## hexagonal AlNiP (space group P$\bar{6}$m2, no. 187), on the lattice of MgNiP
GAM results
magnetic moment: 0.00 μB per atom

## Ba2MgCd3Ge4 (space group C222), +0.5% biaxial strain in the (001) plane
PBEsol results
remark: without LO-TO splitting
highest zone-center phonon: 235 cm⁻¹

## GaAl3SbAs3 (space group R3m), -3.6% uniaxial strain along [1-100]
GFN1-xTB (tight binding) results
remark: without LO-TO splitting
highest zone-center phonon: 360 cm⁻¹

## Rb3KH4 (space group Pm-3m)
HSE06 results
Poisson's ratio (Hill average): 0.200
longitudinal speed of sound in a polycrystal: 3.242 km/s
transverse speed of sound in a polycrystal: 1.984 km/s
elastic Debye temperature: 219.4 K

## hexagonal CaO (quicklime) (space group P6$_{3}$/mmc, no. 194)
WC results
volume: 13.6 Å³ per atom
experiment: CaO (Fm-3m): volume = 13.92 Å³/atom (300 K, diffraction)

## ScAsSe3 (space group P21/m)
TASK results
hole mass (harmonic mean over directions): 0.362 m_e

## monoclinic ordered Ba$_{0.125}$Sr$_{0.875}$Ge$_{2}$ (space group Pm, no. 6)
PBEsol results
mean distance from the Ge site to its 3 nearest neighbours: 2.564 Å

## RbAlSi (space group P63/mmc)
PET-OMAD-S (machine-learned potential) results
remark: without LO-TO splitting
highest zone-center phonon: 418 cm⁻¹

## tetragonal Pd$_{2}$CuAl$_{3}$ (space group P4/mmm, no. 123)
SOGGA results
volume: 13.6 Å³ per atom

## Mg2Cd3Se5 (space group I-4m2), -0.5% biaxial strain in the (001) plane
PBEsol results
remark: doubtful
static dielectric constant: 9.2

## cubic Co$_{2}$CuAl (space group Fm$\bar{3}$m, no. 225)
r2SCAN-L results
magnetic moment: 0.32 μB per atom

## CrB-type vanadium monoboride (space group Cmcm, no. 63), +1.2% biaxial strain in the (100) plane
r2SCAN results
lowest optical phonon at the zone centre (negative if imaginary): 279.1 cm⁻¹

## monoclinic Li$_{4}$S$_{3}$OH$_{4}$ (space group Pm, no. 6)
PBE0 results
remark: doubtful: the cell and its end members may not have kept one structure
energy of mixing from LiOH and LiSH in the Ama2 structure: 23.50 meV/atom

## orthorhombic N (nitrogen) (space group Immm, no. 71), at 3 GPa
r2SCAN+D3(BJ) results
remark: doubtful: two programs disagree under rev-vdW-DF2
lattice constant c: 4.370 Å

## Y3Cu3SiGe2 (space group P-62m)
PET-OMat-S (machine-learned potential) results
remark: without LO-TO splitting
highest zone-center phonon: 272 cm⁻¹

## monoclinic B$_{8}$P$_{3}$As$_{4}$Sb (space group Pm, no. 6)
r2SCAN results
remark: doubtful
static dielectric constant: 9.6

## monoclinic CuNiGe$_{3}$O$_{8}$ (space group Cm, no. 8)
vdW-DF-C09 results
largest spin moment on one atom: 1.535 μB

## trigonal GeAl$_{2}$ZrO$_{6}$ (space group P$\bar{3}$m1, no. 164)
MACE-MPA-0 (machine-learned potential) results
remark: doubtful: it relaxed to a cell whose proportions differ from the given one's by over 8%
shear modulus (Hill average): 62.13 GPa
Young's modulus (Hill average): 164.9 GPa
elastic constant C11: 211.1 GPa
elastic constant C12: 118.8 GPa
elastic constant C13: 131.2 GPa
elastic constant C33: 254.3 GPa

## orthorhombic Mn$_{2}$ZnGaGe$_{2}$ (space group Cmcm, no. 63)
HSE06 results
remark: doubtful
formation energy: -0.05 eV per atom

## trigonal ordered Zn$_{0.5}$Hg$_{0.5}$Se$_{0.5}$Te$_{0.5}$ (space group P3m1, no. 156), +1.5% biaxial strain in the (001) plane
PBEsol results
calculated band gap: 0.00 eV

## trigonal ordered Ba$_{0.5}$Ca$_{0.5}$CuSi (space group P$\bar{3}$m1, no. 164)
PBEsol results
formation energy: -0.34 eV per atom

## hexagonal Ru$_{2}$Rh (space group P6$_{3}$/mmc, no. 194)
PET-OMAD-S (machine-learned potential) results
volume: 13.3 Å³ per atom

## cubic CaLaPb$_{6}$ (space group Fm$\bar{3}$m, no. 225)
PBEsol results
remark: doubtful
energy of mixing from LaPb3 and CaPb3 in the Pm-3m structure: 4.292 meV/atom

## MgCd3S2Se2 (space group R3m)
PET-OMAD-S (machine-learned potential) results
formation energy: -0.76 eV per atom

## rhombohedral Ba$_{2}$NF (space group R$\bar{3}$m, no. 166)
optB88-vdW results
volume: 22.8 Å³ per atom

## trigonal Ca$_{2}$ZnO$_{3}$ (space group P$\bar{3}$m1, no. 164)
rigid-ion Morse (force field) results
bulk modulus: 131 GPa

## orthorhombic V$_{2}$Pd (space group Fmmm, no. 69)
r2SCAN results
electron-phonon coupling constant λ: 0.826
electrons' mean free path at 300 K: 2.890 nm

## Ca3Mg3Zn2 (space group P-62m)
PET-OMAD-S (machine-learned potential) results
lowest optical phonon at the zone centre (negative if imaginary): 78.48 cm⁻¹

## triclinic ordered Hg$_{0.5}$Zn$_{0.5}$Se$_{0.875}$S$_{0.125}$ (space group P1, no. 1)
MACE-MPA-0 (machine-learned potential) results
shear modulus (Hill average): 17.94 GPa
Young's modulus (Hill average): 47.90 GPa
highest zone-centre vibration of the computed cell: 265.4 cm⁻¹
energy of mixing from HgZnS2 and HgZnSe2 in the Pna21 structure: 2.130 meV/atom
Poisson's ratio (Hill average): 0.335
longitudinal speed of sound in a polycrystal: 3.352 km/s

## cubic ordered Ge$_{0.5}$Si$_{2.5}$N$_{4}$ (space group F$\bar{4}$3m, no. 216), at 2 GPa
PBEsol results
volume: 8.5 Å³ per atom

## tetragonal MgAg$_{2}$SnS$_{4}$ (space group P$\bar{4}$2m, no. 111)
PBEsol results
volume: 23.2 Å³ per atom

## orthorhombic Mo$_{5}$Ir (space group Cmmm, no. 65)
r2SCAN results
formation energy: 0.08 eV per atom